Computed values

Q: What does LAK give for LaLuTa2O8 in C2?
A: The calculated direct band gap is 4.958 eV.

Q: What does DFT (r2SCAN) give for NbAgGa2 in P4/mmm (remark: doubtful)?
A: The Fermi velocity averaged over the Fermi surface is 6.344 10⁵ m/s.

Q: What does PBEsol+D3 give for BeZnGe2As4 in I-4?
A: The harmonic average of the effective mass of holes over crystal directions is 0.118 m₀.

Q: What does MACE-MPA-0 (machine-learned potential) give for LiMgRhH6 in F-43m?
A: The bulk modulus is 56 GPa.

Task: estimate the DFT (r2SCAN) result for ZrGaSi in P-6m2.
Answer: electronic density of states near the Fermi level (within about 0.2 eV) 0.603 states/eV per atom, Fermi velocity averaged over the Fermi surface 6.135 10⁵ m/s, Drude ħω_p (rms average over x, y and z) 6.400 eV, unscreened plasma energy in the basal plane 6.069 eV, ħω_p,c 7.016 eV and directionally averaged resistivity–mean free path product 8.146 10⁻¹⁶ Ω m²

Q: What does CHGNet 0.3.0 (machine-learned potential) give for Cu2NiO2 in P-3m1 (remark: doubtful: it relaxed to a cell whose proportions differ from the given one's by over 8%; without LO-TO splitting)?
A: The ω_max(Γ) is 462 cm⁻¹.

Task: estimate the DFT (r2SCAN) result for Cs2CaS2O8 in R-3m (remark: without LO-TO splitting).
Answer: ω_max(Γ) 1202 cm⁻¹

Task: estimate the DFT (r2SCAN) result for Au3NbSe2Te2 in Cmm2 (on the lattice of Ag3NbSe2Te2).
Answer: lowest zone-center optical phonon frequency (negative if imaginary) 31.00 cm⁻¹, direction-averaged optical dielectric constant 8.213 and directionally averaged long-wavelength refractive index 2.866

Q: What does DFT (r2SCAN) give for Ag2Co5 in I4/mmm (remark: doubtful: it relaxed to a cell whose proportions differ from the given one's by over 8%)?
A: The electronic density of states near the Fermi level (within about 0.2 eV) is 0.709 states/eV per atom, the spin polarisation in the vicinity of the Fermi level is -64.15 %, the VRH shear modulus G is 61.57 GPa, the E_VRH is 162.8 GPa, the elastic stiffness c11 is 226.9 GPa and the elastic stiffness c12 is 96.80 GPa.

Task: estimate the DFT (r2SCAN) result for LiLa2NbO6 in P2_1/c (+0.5% biaxial strain in the (001) plane).
Answer: maximum first-shell Nb–neighbour separation r_max 2.000 Å and out-of-plane strain ε_⊥ for the (001) orientation -0.462 %

Task: estimate the hybrid DFT (HSE06) result for LaNiO2 in P4/mmm (-2.4% biaxial strain in the (001) plane).
Answer: net spin moment 0.23 μB/atom

Q: What does DFT (PBEsol) give for AgH3N3C3O3Cl in R3m?
A: The formation energy is -0.66 eV atom⁻¹.

When unstrained VIr (Cmmm) is measured, the volume is 13.67 Å³/atom (diffraction).
Task: estimate the SG4 result for alpha-VIr in Cmmm (-1.2% uniaxial strain along [010]).
Answer: average volume per atom 13.3 Å3/atom

Task: estimate the DFT-LDA result for CsBrF2 in P6_3/mmc.
Answer: average volume per atom 27.7 Å3/atom

Experiment gives CoSi2 (Fm-3m) a volume of 12.87 Å³/atom (diffraction).
Task: estimate the DFT (r2SCAN) result for CoSi2 in I4/mcm.
Answer: average volume per atom 11.8 Å3/atom

Q: What does SevenNet-l3i5 (machine-learned potential) give for ordered Rb0.5K0.5TlAg2Te2 in C2/m?
A: The average volume per atom is 32.6 Å3/atom.